| Crystal | Space group | Case | Method | V/N [Å^3/atom] | measured |
|---|---|---|---|---|---|
| orthorhombic SnO | Cmc2₁, orthorhombic | - | PBE+D3(BJ) | 17.5 | volume = 19.88 Å³/atom (diffraction) |
| trigonal RuAgCu | P3m1, trigonal | - | DFT-PBEsol | 13.8 | - |
| trigonal NbGeC₂ | P3m1, trigonal | - | MACE-MPA-0 (machine-learned potential) | 13.1 | - |
| trigonal AgPdCrF₆ | P3̄1c, trigonal | - | PBE+U | 13.9 | - |
| Hf4ZnSn | C2/m | -1.5% biaxial strain in the (001) plane | revPBE | 21.1 | - |
| B1 PbTe | - | (001) biaxial strain, ε = -0.5% | DFT (LDA) | 31.8 | unstrained PbTe (Fm-3m): volume = 33.36 Å³/atom (120 K, diffraction) |
| half-Heusler TiNiSi | - | (110) biaxial strain, ε = -2.4% | PET-MAD-S 1.6 (machine-learned potential) | 13.6 | unstrained TiNiSi (Pnma): volume = 13.19 Å³/atom (diffraction) |
| orthorhombic Na₃SbAs₂Br₂ | Fmm2, orthorhombic | - | DFT-PBEsol | 25.7 | - |
| cubic BaLaRu₂O₆ | Fm3̄m, cubic | - | DFT-PBE | 12.9 | - |
| tetragonal Sr₂BiNbO₆ | P4/mmm, tetragonal | - | SevenNet-l3i5 (machine-learned potential) | 15.6 | - |
| tetragonal ordered In₀.₂₅Ga₀.₅Al₀.₂₅P | P4̄m2, tetragonal | +3% uniaxial strain parallel to [001] | DFT-PBEsol | 21.7 | - |
| B2 TaMo | - | (111) biaxial strain, ε = +1% | EAM (force field) | 16.9 | - |
| huntite-type HoFe₃B₄O₁₂ | R32, rhombohedral | - | PBE+U | 10.2 | - |
| L12 TiZn3 | Pm-3m | -1% uniaxial strain along [110] | DFT (LDA) | 13.8 | unstrained TiZn3 (Pm-3m): volume = 15.20 Å³/atom (diffraction) |
| WMoN2 | P3m1 | -1.5% biaxial strain in the (0001) plane | DFT-PBE | 10.0 | - |
| tetragonal Ba₃ZrSn₂O₉ | P4/mmm, tetragonal | -0.5% uniaxial strain parallel to [001] | PET-OMat-S+D3(BJ) (machine-learned potential) | 14.6 | - |